[MACE-MPA-0 (machine-learned potential)] intermetallic Fe3CoNi8 in P2/m, No. 10: V/N = 11.2 A^3/atom
[PBE+D3(BJ)] AlB5N6 in P-62m: V/N = 9.5 A^3/atom
[SevenNet-0 (machine-learned potential)] Li2Ag4O3 (lithium silver oxide) in P-3m1, No. 164, at 8 GPa: V/N = 12.4 A^3/atom
[rVV10] MgSiTe3 in Cm, No. 8, at 1.5 GPa: V/N = 30.2 A^3/atom
[PBE] Hf3Ti4N7 (hafnium titanium nitride) in Immm, No. 71: V/N = 10.6 A^3/atom
[PET-OMAD-S+D3(BJ) (machine-learned potential)] Re3S4Cl in P-1: V/N = 18.7 A^3/atom
[PET-OMAD-S+D3(BJ) (machine-learned potential)] NaSbSSe in R3m, No. 160: V/N = 22.6 A^3/atom
[LDA] rhombohedral boron nitride: V/N = 8.6 A^3/atom [experiment: BN (F-43m): volume 5.91 Å³/atom (diffraction)]
[PBEsol] AgNbS3 (silver niobium sulfide) in R3c, No. 161, +3.6% axial strain in the [1-100] direction: V/N = 19.7 A^3/atom
[rigid-ion Morse (force field)] GeSi3O8 in Fmm2, No. 42, at 6 GPa: V/N = 17.7 A^3/atom
[PBEsol] intermetallic CePdGa6 in P4/mmm, No. 123, ε_biax = -2% in the (100) plane: V/N = 17.9 A^3/atom
[LDA] ferric orthophosphate-II, NM calculation: V/N = 9.1 A^3/atom [experiment: FePO4 (P3121): volume 13.94 Å³/atom (diffraction)]
[PET-OMat-S (machine-learned potential)] Be12V in I4/mmm, -0.5% biaxial strain in the (001) plane: V/N = 8.2 A^3/atom
[PBEsol] InGaAlSb3 (indium gallium aluminum antimonide) in P3m1, No. 156: V/N = 30.8 A^3/atom
[PBE] rock-salt HfN in Fm-3m: V/N = 11.6 A^3/atom [experiment: volume 11.53 Å³/atom (diffraction)]
[PBE] GeMoCS in P-6m2, No. 187: V/N = 13.2 A^3/atom